PBE+U run on Ag14Co2O9 (P-3) finished: maximum site-projected spin moment = 2.630 μB
GGA-PBEsol run on copper thiogallate (Amm2, no. 38) finished: E_form = -0.53 eV per atom
PET-OMAD-S (machine-learned potential) run on ordered CuTa0.5Nb0.5S3 (Pmc21, no. 26) (remark: without LO-TO splitting) finished: highest-frequency Γ mode without LO–TO splitting = 412 cm^-1
GGA-PBEsol run on ZnSnBr6, sheet, in-plane strain: +4%, biaxial finished: strain energy per atom = 12.83 meV per atom, average in-plane stress (tensile positive) = 1.087 N/m
GGA-PBE run on NbTi3O8 (C2/m, no. 12), +2.4% isotropic strain within the (001) plane finished: maximum distance from Nb to its first-shell neighbors = 2.027 angstrom, ε_zz (z normal to the (001) plane) = -2.869 %
r2SCAN meta-GGA run on In2GaAlO6 (Cm), -1.2% biaxial strain in the (100) plane finished: strain energy per atom = 2.306 meV per atom, mean in-plane stress (negative in compression) = -2.571 GPa
GGA-PBEsol run on BN (F-43m) finished: atomic volume = 5.9 Å³ per atom; vs experiment: volume 5.91 Å³/atom (diffraction)
PBE+D4 run on α-trisilicon tetranitride (P31c, no. 159) (remark: doubtful: it includes the strain energy of another functional's geometry) finished: E_form = -1.24 eV per atom; vs experiment: formation enthalpy -828.9 kJ/mol (α)
PET-OMat-S (machine-learned potential) run on SnCuO2, sheet, +1.6% uniaxial strain along a shortest lattice vector, other dimensions held finished: strain energy per atom = 1.915 meV per atom, σ_2D (uniaxial, tensile positive) = 1.015 N/m
GGA-PBEsol run on Na2Cu4S3 (C2/m, no. 12), +2.4% isotropic strain within the (010) plane finished: strain energy per atom = 5.366 meV per atom, mean in-plane stress (negative in compression) = 2.186 GPa
MACE-MPA-0 (machine-learned potential) run on FeCoNi (Imm2, no. 44), +2% isotropic strain within the (001) plane finished: atomic volume = 11.6 Å³ per atom
GGA-PBE run on InScO3 (Pm-3m) finished: E_form = -1.78 eV per atom